How well do first-principles methods describe TlFeO3 (Pnma)?

### Volume
| source | value | notes |
|---|---|---|
| r²SCAN+U | 11.44 Å³/atom | calculated |
| HSE | 11.3 Å³/atom | calculated |
| r²SCAN | 11.38 Å³/atom | calculated |
| lab | 11.28 Å³/atom | diffraction |

### Néel temperature
| source | value | notes |
|---|---|---|
| r²SCAN | 531 K | calculated |
| lab | 560 K | by magnetic measurements |